| Compound | Symmetry | System | Method | Remark | Theoretical E_g^dir [eV] | lab value |
|---|---|---|---|---|---|---|
| cubic strontium fluoride | - | pressurized to 5 GPa | SCAN | - | 7.936 | - |
| NaYS2 | R-3m | - | HSE06@PBE | - | 4.238 | - |
| gallium(III) arsenide (GaAs) | - | pressurized to 1.5 GPa | HSE06@PBE | - | 1.443 | GaAs (cubic, F-43m) at ambient pressure: band gap = 1.42 eV (direct) |
| 3C-SiC | F-43m | -2.4% uniaxial strain along [110], other dimensions held | PBE0 | - | 6.449 | unstrained SiC (cubic, F-43m): smallest direct gap = 6.0 eV (300 K) |
| cubic sodium sulphide | - | +2% (001) biaxial strain, out-of-plane dimension fixed | r²SCAN+D4 | - | 3.014 | - |
| disodium oxide (Na2O) | Fm-3m | uniaxial strain ∥ [001]: -1% | HSE06 | - | 3.420 | - |
| defect chalcopyrite HgAl2Se4 | - | - | PBE | - | 1.553 | - |
| alpha-lithium aluminum oxide | R-3m | - | GW (G₀W₀@PBE) | - | 9.326 | - |
| antifluorite rubidium selenide | Fm-3m | - | PBE0@PBE | - | 3.806 | - |
| rutile zinc difluoride | P4_2/mnm | pressurized to 8 GPa | HSE06 | - | 6.149 | ZnF2 (P42/mnm) at ambient pressure: band gap = 7.0 eV |
| CdCl2 | Pnnm | on the lattice of CaCl2 | HSE06@PBE | - | 3.526 | unstrained CdCl2 (R-3m): band gap = 6.4 eV (single crystal, near-normal-incidence reflectance) |
| NaNCS | R3m | - | HSE06@PBE | - | 5.387 | - |
| rock-salt calcium sulphide | - | - | r²SCANh | - | 4.262 | smallest direct gap = 5.3 eV |
| boron nitride (BN) | F-43m | - | r²SCAN+D3(BJ) | - | 9.614 | BN (hexagonal (h-BN), P63/mmc): smallest direct gap = 6.45 eV (film, doped, 300 K, photocurrent excitation spectroscopy) |
| antifluorite sodium telluride | - | -2.4% (001) biaxial strain, out-of-plane dimension fixed | PBEsol | - | 2.134 | - |
| InAl2P2As | I-4m2 | - | PBE0@PBE | - | 3.155 | - |
| magnesia (MgO) | - | +2.4% (001) biaxial strain, out-of-plane dimension fixed | GW (G₀W₀@PBE) | - | 6.570 | unstrained MgO (magnesia, Fm-3m): band gap = 7.8 eV |
| ordered InP0.75As0.25 | P-4m2 | - | GW (G₀W₀@PBEsol) | - | 0.798 | - |
| O3-NaRhO2 | - | +3% (11-20) biaxial strain, out-of-plane dimension fixed | r2SCAN | - | 1.730 | unstrained NaRhO2 (R-3m): band gap = 1.8 eV (298 K, UV-vis diffuse reflectance) |
| MgTiS3 | R-3 | - | TPSS | - | 1.217 | - |
| indium(III) nitride (InN) | - | pressurized to 20 GPa | HSE06+D3(BJ) | - | 1.197 | InN (wurtzite, P63mc) at ambient pressure: band gap = 0.7 eV (298 K, approximate) |
| quicklime (CaO) | - | - | LDA | - | 3.837 | smallest direct gap = 6.88 eV (NaCl structure, 2 K, at X) |
| SnSi5 | I-4m2 | using the GeSi5 cell parameters | PBE | doubtful: the gap is so narrow that the bands may be crossed or inverted | 0.157 | - |
| rock-salt SrS | Fm-3m | - | GW (G₀W₀@LDA) | - | 4.561 | smallest direct gap = 4.83 eV (NaCl type, single crystal, 2 K, direct gap at X point) |
| aluminum arsenide (AlAs) | - | - | PBEsol | - | 1.869 | smallest direct gap = 3.03 eV (zinc blende, 300 K) |
| NaMgAs | P4/nmm | +2% (001) biaxial strain, out-of-plane dimension fixed | GW (G₀W₀@PBE) | - | 1.717 | - |
| sodium nitrite (NaNO2) | Imm2 | - | HSE06@PBE | - | 4.535 | optical gap = 3.14 eV (293.15 K, optical absorption edge) |
| ordered Ga0.5Al0.5N | R3m | pressurized to 3 GPa | GW (G₀W₀@PBEsol) | - | 4.238 | - |
| cubic lithium sulphide | - | pressurized to 10 GPa | HSE06@PBE | - | 6.167 | - |
| lithium hydrogen difluoride (LiHF2) | I4/mcm | - | HSE06@PBE | - | 10.35 | - |
| calcium cyanamide (CaCN2) | R-3m | - | TPSS | - | 4.596 | - |
| zinc(II) selenide (ZnSe) | - | biaxial ε_∥ = +1%, (110) plane | HSE03 | - | 2.192 | unstrained ZnSe (F-43m): band gap = 2.7 eV (bulk) |